formula, symmetry, system, theory, remark, result, experiment
TiS2, P-3m1, -2.4% uniaxial strain along [1-100], DFT (LDA), -, calculated VBM–CBM gap 0.0 eV, "unstrained TiS2 (C6, P-3m1): optical gap = 0.7 eV (298 K, Ti1+xS2, x near 0)"
tetragonal La4Ni3O10, -, ε_biax = -1.6% in the (001) plane, PET-OMat-S (machine-learned potential), -, ΔE vs. the undeformed cell 6.231 meV atom⁻¹; half-trace of the in-plane stress tensor (compression negative) -5.157 GPa, -
In3PAsSb, Cm, -, DFT (r2SCAN), doubtful: it includes the strain energy of another functional's geometry, E_form -0.3 eV per atom, -
C3Si2, #119, sheared by +5.4% between the [110] and [001] axes, DFT (PBE), -, mean distance to the closest neighbouring atom 1.788 Å; shortest bond length from C to its first coordination sphere 1.651 Å; longest C–neighbour distance in the first coordination sphere 1.889 Å, -
BaPbSn2O6, Pmm2, -, DFT (PBEsol), -, lowest optical phonon frequency at Γ (imaginary shown as negative) 36.94 cm-1, -
NaSn2, #139, -, PW91, -, density of states within about 0.2 eV of the Fermi energy 0.472 states/eV per atom, -
cubic Laves phase Al2Sc, -, uniaxially strained by +0.75% along [111], PET-OMAD-S (machine-learned potential), -, average volume per atom 18 Å^3/atom, -
Mg5S4Te, I4/m, -, SevenNet-l3i5 (machine-learned potential), without LO-TO splitting, highest optical phonon frequency at Γ 299 cm-1, -
Ni4MgSi, P-6m2, -, revTPSS, doubtful: it includes the strain energy of another functional's geometry, E_form -0.3 eV per atom, -
ordered Ga0.5Al0.5Sb, #115, -, PBE0, -, "calculated direct gap Eg,dir 1.816 eV", -
ordered Ga0.2Al0.8As, #8, -, GFN1-xTB (tight binding), -, B0 65 GPa, -
CdO4S, #63, -, SevenNet-0 (machine-learned potential), -, average volume per atom 13 Å^3/atom, CdO4S (Pmn21): volume = 12.12 Å³/atom (diffraction)
Cs4H4NiPt, #123, -, MACE-MPA-0 (machine-learned potential), -, B0 12 GPa, -
ordered Si0.5Ge0.5, #44, -, DFT (LDA), -, modulus of rigidity (Hill average) 61.60 GPa; VRH-averaged elastic modulus E 149.0 GPa, -
AlB3N2P2, #156, -, PET-OMat-S (machine-learned potential), -, E_form -0.5 eV per atom, -
HgO6OsSr2, #225, -, MACE-MPA-0 (machine-learned potential), without LO-TO splitting, highest optical phonon frequency at Γ 770 cm-1, -
CN4Si2, #41, ε_biax = -1% in the (001) plane, DFT (PBE), doubtful, hole eff. mass (directional harmonic avg.) 2.005 m_e, -
ordered Ge0.7Si0.3, #160, ε_biax = -0.8% in the (10-10) plane, PET-OMat-S (machine-learned potential), -, average volume per atom 22 Å^3/atom, -
HfO8Sn3, #12, -, DFT (r2SCAN), -, calculated VBM–CBM gap 2.3 eV, -
CaIrO3-type F3NaNi, -, -, DFT (PBEsol), -, E_form -2.1 eV per atom, -
IrO2S2Sr2, #44, -, DFT (r2SCAN), doubtful: it includes the strain energy of another functional's geometry, E_form -1.7 eV per atom, -
ordered Sn0.75Si0.25, #156, -, PET-OMat-S (machine-learned potential), -, lowest optical phonon frequency at Γ (imaginary shown as negative) 36.56 cm-1, -
GePtRuSi, #4, ε_biax = +1.5% in the (010) plane, DFT (PBE), -, unit-cell parameter a 4.938 Å; length of lattice vector b 4.750 Å; c-axis lattice parameter 4.965 Å; ρ_calc 11.32 g/cc; mean distance to the closest neighbouring atom 2.528 Å; shortest bond length from Ge to its first coordination sphere 2.561 Å, -
HInO2, #31, -, DFT (PBEsol), -, lowest optical phonon frequency at Γ (imaginary shown as negative) 100.8 cm-1; average high-frequency dielectric constant 4.324; long-wavelength refractive index n∞ averaged over polarisation directions 2.079, -
Co3Li2NiO8, #160, pressure: 3 GPa, DFT (PBE), -, unit-cell parameter a 5.640 Å; c-axis lattice parameter 13.96 Å; ρ_calc 4.890 g/cc; mean distance to the closest neighbouring atom 1.867 Å; shortest bond length from Li to its first coordination sphere 1.894 Å; longest Li–neighbour distance in the first coordination sphere 2.013 Å, -
C3Cr2Nb4, #164, using the Ta2Nb4C3 cell parameters, DFT (PBE), -, calculated VBM–CBM gap 0.0 eV, -
Pt2CoRuSi4, Pm, -, PET-OMat-S (machine-learned potential), without LO-TO splitting, highest optical phonon frequency at Γ 459 cm-1, -
wurtzite GaP, P63mc, -, DFT (PBEsol), -, calculated VBM–CBM gap 1.3 eV, "GaP (wurtzite, P63mc): band gap = 2.13 eV (nanostructure, 4 K)"
SeZr, #194, -, LAK, -, average volume per atom 21 Å^3/atom, -
NiRuSi2Ti2, #166, -, PET-OMat-S (machine-learned potential), -, average volume per atom 16 Å^3/atom, -
CdO6Sn2Zn, #146, -, DFT (r2SCAN), -, electron effective mass 0.21 m_e, -
N4SiTi2, #9, -, DFT (PBE), doubtful: it relaxed to a cell whose proportions differ from the given one's by over 8%, electron effective mass 2.12 m_e, -